First-principles data

Within HSE06@PBE, ordered MgSe₀.₅S₀.₅ [P4/mmm] is found to have a computed energy band gap of 3.08 eV.

Within r2SCAN+SOC, the (001) surface of RhGe [Pnma] (6.5 Å film) is found to have a computed energy band gap of 0.00 eV. Experimentally, bulk RhGe (B31 (MnP type), Pnma) has a band gap of 0 eV (a metal, no gap).

ordered SnS₁.₅Te₀.₅ [R3̄m] was studied in DFT-PBEsol, where its computed energy band gap equals 0.00 eV.

Within DFT-PBEsol, the (112̄0) surface plane of ordered Ge₀.₅Sn₀.₅S₀.₅Se₀.₅ [R3m] (4.0 Å thick layer) is found to have a computed energy band gap of 1.09 eV.

The (100) surface plane of cassiterite (tin dioxide) (11.9 Å thick layer) was studied in HSE06@PBE, where its computed energy band gap equals 2.98 eV. Measurements on bulk SnO2 (P42/mnm) find a band gap of 3.6 eV (bulk).

An atomically thin sheet of In₆TeSe₃S₂ was studied in r2SCAN+D4, where its computed energy band gap equals 1.81 eV.

The (112̄0) surface plane of AgInSn [P3m1] (5.1 Å thick layer) was studied in DFT-PBE, where its computed energy band gap equals 0.00 eV.

rutile magnesium fluoride was studied in r2SCAN+D4, where its computed energy band gap equals 8.12 eV. As measured, it has a band gap of 12.4 eV (reflectance).

Within HSE06@PBE, an atomically thin sheet of Li₂ReCl₆ [R3̄] (1 layer thick) is found to have a computed energy band gap of 2.92 eV.

ordered Ge₀.₂₅Si₀.₇₅O₂ [Immm] was studied in HSE06@PBE, where its computed energy band gap equals 5.87 eV.

Within DFT-PBE, hcp cobalt [P6₃/mmc] is found to have a computed energy band gap of 0.00 eV. In the lab, Co (P63/mmc) shows a band gap of 0 eV (a metal, no gap).

Within DFT-HSE06, the (010) surface plane of ordered Hf₀.₅Ti₀.₅O₂ [Pc] (5.3 Å thick layer) (remark: doubtful: the cells may differ in a second way, such as a distortion that only some of them made, so their differences needn't come from the stated change) is found to have a computed energy band gap of 5.45 eV. In the lab, Hf0.5Ti0.5O2 (orthorhombic, Pbcn) shows an optical gap of 3.42 eV (nanostructure, nanocrystalline sputtered film, allowed indirect transition, optical transmission).

Within DFT (LDA), the (111) surface of Cu [Fm-3m] (16.8 Å film) is found to have a computed energy band gap of 0.00 eV. Measurements on bulk Cu (Fm-3m) find a band gap of 0 eV (a metal, no gap).

Within HSE06@PBE, wurtzite aluminum nitride is found to have a computed energy band gap of 5.54 eV. In the lab, it shows a band gap of 6.0 eV (direct).

The (112̄0) surface plane of ordered CdSe₀.₅Te₀.₅ [R3m] (11.1 Å thick layer) was studied in DFT-PBE, where its computed energy band gap equals 1.23 eV.

Within DFT-PBE, the (110) surface plane of ordered Hf₀.₅Ti₀.₅Si [Pmc2₁] (9.0 Å thick layer) is found to have a computed energy band gap of 0.00 eV.

Within DFT-PBE, the (112̄0) surface plane of Si₂CGe [P3m1] (6.8 Å thick layer) (remark: doubtful: the gap is so narrow that the bands may be crossed or inverted) is found to have a computed energy band gap of 0.11 eV.

Within mBJ, K₄AgAuSb₂ [C2/m] is found to have a computed energy band gap of 1.79 eV.

Within DFT-HSE06, the (100) surface plane of InAl₂SbAs₂ [Imm2] (4.2 Å thick layer) is found to have a computed energy band gap of 2.21 eV.

Within HSE06@PBE, the (100) surface plane of GaAl₂PAs₂ [I4̄m2] (8.0 Å thick layer) is found to have a computed energy band gap of 1.83 eV.

Within DFT-PBE, Ba2RuSnO6 [Fm-3m] is found to have a computed energy band gap of 0.00 eV.

An atomically thin sheet of Hf₂ZrS₄Te₂ [C2/m] (1 layer thick) was studied in optB88-vdW, where its computed energy band gap equals 0.61 eV.

Within HSE06@PBE, InGa₂P₂As [Cm] is found to have a computed energy band gap of 1.59 eV.

Within HSE06@PBE, Li₁₆TaNbP₈O [R3] is found to have a computed energy band gap of 2.49 eV.

TaNbO₅ [Pmn2₁] was studied in DFT (LDA), where its computed energy band gap equals 1.95 eV.

Within DFT-PBE, Heusler LiAg₂In is found to have a computed energy band gap of 0.00 eV.

Within DFT (LDA), V [Im-3m] is found to have a computed energy band gap of 0.00 eV. In experiments on it, the band gap is 0 eV (a metal, no gap).

The (11-20) surface of GaAlSb2 [R3m] (8.8 Å film) was studied in revPBE, where its computed energy band gap equals 0.81 eV.

Within DFT-r2SCAN, ordered Ta₀.₅Nb₁.₅O₅ [Pm] is found to have a computed energy band gap of 3.12 eV.

Within DFT-PBEsol, the (112̄0) surface plane of BaSrZnAs₂ [P3m1] (6.6 Å thick layer) is found to have a computed energy band gap of 0.94 eV.

Within HSE06@PBE, the (100) surface plane of ordered Rb₀.₅Na₀.₅LiO [Pmn2₁] (6.9 Å thick layer) is found to have a computed energy band gap of 2.81 eV.

In3AlP4 [Cm] was studied in HSE06@PBE, where its computed energy band gap equals 1.65 eV. Experimentally, In3AlP4 (alloy, P63mc) has a band gap of 2.05 eV (nanostructure, 300 K, cathodoluminescence).